First-principles data

Task: estimate the DD-RSH-CAM result for Ag₂CdGeS₄ (I4̄, #82).
Answer: calculated Eg (direct) 2.466 eV
When Ag2CdGeS4 (Pna21) is measured, the band gap is 2.32 eV (UV/vis/NIR diffuse reflectance).

Q: What does HISS give for chalcopyrite cadmium silicon diarsenide (I4̄2d, #122)?
A: The lowest zone-center optical phonon frequency (negative if imaginary) is 58.80 cm⁻¹.

Task: estimate the MACE-MPA-0 (machine-learned potential) result for ZnCo₂Ga (Fm3̄m, #225).
Answer: volume 12.0 Å^3/atom

Q: What does MACE-MPA-0 (machine-learned potential) give for CsTiO₆Cl (P312, #149)?
A: The volume is 16.4 Å^3/atom.

Q: What does PBEsol give for KSnS₃ (P1̄, #2)?
A: The total (electronic + ionic) dielectric constant is 11.1.

Q: What does HSE06 give for CaNiO₂ (Cmcm, #63)?
A: The largest local magnetic moment (spin contribution) is 0.001 μB.

Q: What does r2SCAN give for PtMn (P4/mmm, #123) (biaxially strained by +2.25% in the (110) plane, cell otherwise fixed)?
A: The calculated E_gap is 0.00 eV.
As measured, unstrained PtMn (P4/mmm) has a band gap of 0 eV (metallic, no gap).

Q: What does PBEsol give for BaLaAu₂Sn₂ (P3̄m1, #164)?
A: The elastic stiffness constant C33 is 57.36 GPa, the elastic stiffness constant C44 is 24.32 GPa, the direction-averaged Drude plasma frequency is 2.961 eV, the ab-plane unscreened plasma frequency is 3.084 eV, the intraband plasma energy for polarisation parallel to the c axis is 2.699 eV and the product of resistivity and electron mean free path, averaged over directions is 27.99 10⁻¹⁶ Ω m².

Task: estimate the AM05 result for CaGaIn₅ (P4/mmm, #123).
Answer: heat of formation -0.16 eV/atom

Task: estimate the WC result for LiAlH₂ (Cmcm, #63).
Answer: volume 12.9 Å^3/atom

Q: What does r2SCAN give for Al₅N₃O₃ (Pmm2, #25)?
A: The volume is 11.3 Å^3/atom.

Q: What does r2SCAN give for RuNiZnGa (F4̄3m, #216)?
A: The a-axis lattice constant is 5.864 Å, the D_calc is 9.712 g/cm³ and the average nearest-neighbor distance is 2.539 Å.

Task: estimate the PBEsol result for LaIrH6 (R-3m) (-1.2% biaxial strain in the (11-20) plane) (remark: without LO-TO splitting).
Answer: highest Γ-point phonon frequency 2087 cm⁻¹

Q: What does r2SCAN+rVV10 give for Hf₃NbN₄ (Pmmm, #47)?
A: The DOS near EF (about ±0.2 eV) is 0.311 states/eV per atom.

Q: What does PBEsol give for PtAg₄Sn (C2/m, #12)?
A: The polycrystalline shear modulus in the Voigt-Reuss-Hill approximation is 30.54 GPa, the Young's modulus E in the Hill approximation is 84.92 GPa, the polycrystalline Poisson's ratio ν (Hill average) is 0.390, the longitudinal sound velocity vl (polycrystalline) is 3.756 km s⁻¹, the polycrystalline transverse sound velocity is 1.593 km s⁻¹ and the ΘD (elastic) is 207.9 K.

Task: estimate the HSE12 result for Ni₂AuSn₂ (P3m1, #156) (under 6 GPa).
Answer: DOS near EF (about ±0.2 eV) 0.257 states/eV per atom

Q: What does PET-OMat-S (machine-learned potential) give for Fe2Se3 (R-3c)?
A: The heat of formation is -0.24 eV/atom.

Task: estimate the rVV10 result for ordered AlOI₀.₇₅Br₀.₂₅ (Cm, #8).
Answer: hole effective mass mh* harmonically averaged over directions 0.414 m₀

Task: estimate the HSE06 result for Na3PO4 (I-42m).
Answer: lowest zone-center optical phonon frequency (negative if imaginary) 137.4 cm⁻¹

Q: What does PBEsol give for RbHgBiBr6 (P312)?
A: The one-third of the trace of the high-frequency dielectric tensor is 3.841, the long-wavelength index of refraction (isotropic average) is 1.960 and the birefringence (ne − no) is -0.256.

Task: estimate the r2SCAN result for TiPd₂Zn (I4/mmm, #139).
Answer: a-axis lattice constant 3.953 Å, lattice parameter c 7.438 Å, D_calc 9.315 g/cm³, average nearest-neighbor distance 2.714 Å and mean bond length at the Ti site for 12-fold coordination 2.741 Å

Q: What does r2SCAN give for zinc-blende BP (F-43m) (+1.5% shear strain between [001] and [110])?
A: The E_strained − E_unstrained is 1.629 meV atom⁻¹ and the shear stress is 2.989 GPa.

Task: estimate the r2SCAN result for Ba₂LaZrO₆ (C2/m, #12) (uniaxial strain ∥ [010]: -0.8%).
Answer: longest Zr bond length in the first coordination shell 2.112 Å and mean transverse strain ε_trans 0.212 %

Task: estimate the HSE06 result for Nb₃Ru (C2/m, #12).
Answer: calculated E_gap 0.00 eV

Task: estimate the HSE06 result for Cs₂Cd₂SPo₂ (C2/m, #12) (uniaxial strain ∥ [001]: +2%).
Answer: lowest zone-center optical phonon frequency (negative if imaginary) 30.80 cm⁻¹

Q: What does r2SCAN+D3(BJ) give for BTeF (R3m, #160) (remark: doubtful)?
A: The hole effective mass mh* harmonically averaged over directions is 0.256 m₀.

Q: What does r2SCAN give for Be₃Zn₂SeTe₄ (R3m, #160) (uniaxial strain ∥ [112̄0]: -2.25%)?
A: The E_strained − E_unstrained is 3.584 meV atom⁻¹ and the uniaxial normal stress (compression negative) is -2.179 GPa.

Q: What does TASK give for CaNi₃Zn₂ (P6/mmm, #191) (at the lattice parameters of CaNi₃Al₂)?
A: The total magnetic moment per atom is 0.00 μB per atom.

Task: estimate the PET-OMat-S (machine-learned potential) result for aluminium arsenide (P4₂/mnm, #136) (uniaxial strain ∥ [110]: -1.2%).
Answer: volume 24.6 Å^3/atom
In the lab, unstrained AlAs (F-43m) shows a volume of 22.67 Å³/atom (diffraction).

Task: estimate the PBEsol result for Mn₄Co₄BiSb₃ (P4̄3m, #215) (at the lattice parameters of Mn₄Rh₄BiSb₃) (remark: without LO-TO splitting).
Answer: highest Γ-point phonon frequency 196 cm⁻¹

Q: What does B3PW91 give for ordered Ga₀.₈Al₀.₂Sb (Imm2, #44) (sheared by +6.75% between the [001] and [010] axes)?
A: The calculated E_gap is 0.74 eV.
In the lab, Ga0.8Al0.2Sb (alloy, F-43m) shows a band gap of 0.94 eV (300 K, cast ingot, p-type 8.6e17 to 2.8e18 cm-3, optical).

Q: What does MACE-MPA-0 (machine-learned potential) give for MgGa2O4 (Cmcm)?
A: The lowest zone-center optical phonon frequency (negative if imaginary) is 30.05 cm⁻¹.